## tetragonal MgAl2Te4 [P-42m, #111]
r2SCAN+rVV10 results
density: 4.36 g/cm3
E_compound − E_competing phases: 17 meV atom⁻¹
E_coh: 3.43 eV/atom

## orthorhombic Rb2Li3AlSe4 [C222, #21]
HSEsol results
calculated Eg: 3.6 eV

## hexagonal GdCo3B2 [P6/mmm, #191]
r2SCAN results
density: 9.14 g/cm3
E_coh: 5.45 eV/atom

## M-type lutetium orthotantalate
PBEsol ΔSCF, scaled to measurement results
estimated E_abs (Ce³⁺, lowest 4f→5d): 3.07 eV

## orthorhombic europium diselenide [Fddd, #70]
r2SCAN+rVV10 results
mean atomic volume: 27 A^3/atom

## monoclinic BaSb2O4 [P2_1, #4]
r2SCAN results
heat of formation: -1.9 eV/atom

## dittmarite-type KMgPO4·H2O
r2SCAN+rVV10 results
heat of formation: -2.3 eV/atom

## monoclinic Li3WO3F3 [C2/m, #12]
r2SCAN+rVV10 results
net magnetization: 0.0 Bohr magnetons per atom